Pb4SSe2Te in R3m by r²SCAN => calculated band gap 0.77 eV
tetragonal H in #139, at 1 GPa by rVV10 (remark: doubtful: two programs disagree under rVV10) => calculated band gap 7.99 eV; vs measured: H2 (solid, P63/mmc) at ambient pressure: band gap 15.0 eV (solid molecular hydrogen)
monoclinic W₂VS₃Se₃ in #8 by HSE06+D3(BJ) => calculated band gap 0.00 eV
orthorhombic ordered MgZn₀.₅Cd₀.₅PtO₄ in #44, -1% uniaxial strain along [010] by HSE => calculated band gap 2.69 eV
Mg2HfZn6 in P6/mmm by GGA-PBEsol => calculated band gap 0.00 eV
tetragonal ordered Sr₂LaAl₀.₅In₀.₅O in #139, on the lattice of Ca4La2AlInO2 by HISS => calculated band gap 0.00 eV
hexagonal CaSn₃O₄ in #190 by PBEsol+D3(BJ) (remark: doubtful: the result may owe much to the strain of another method's geometry) => calculated band gap 1.49 eV
tetragonal ordered Mg₀.₅Cd₀.₂₅Zn₀.₂₅O in #115, at 2 GPa by SCAN0 => calculated band gap 3.90 eV
trigonal RbMgSbI₆ in #149, at 2 GPa by BEEF-vdW => calculated band gap 2.40 eV
hexagonal TiAg₂ in #191 by HISS => calculated band gap 0.00 eV
CuGeSbTe in R3m, +1.2% shear strain between [0001] and [11-20] by HSE => calculated band gap 0.00 eV
As5P3 in P3m1, +3% uniaxial strain along [11-20] by rev-vdW-DF2 => calculated band gap 0.00 eV
orthorhombic SrMg₂Ti₂O₇ in #44, at 8 GPa by GW (G₀W₀@PBE) => calculated band gap 3.93 eV
Ti6PtAg in Pm-3 by HSE => calculated band gap 0.00 eV
SnO2 in Cc by r²SCAN => calculated band gap 2.82 eV; vs measured: SnO2 (rutile, P42/mnm): band gap 3.8 eV (powder, UV-vis-NIR diffuse reflectance)
monoclinic Al₂STeSe in #9 by evGW@r²SCAN => calculated band gap 4.06 eV